DFT-r2SCAN predicts that BaGa4O7 (C2/c) has a volume of 15 Å³ per atom.
r2SCAN+U+rVV10 gives Co(H$_2$PO$_2$)Cl·H$_2$O (Pbca) a volume of 11 Å³ per atom. When it is measured, the volume is 11.50 Å³/atom (diffraction).
DFT-r2SCAN gives Ti$_7$Al$_{13}$ (Pmmm) a volume of 16 Å³ per atom.
DFT-r2SCAN gives Sr4ZrTiGe2O12 (P3221) a volume of 12 Å³ per atom.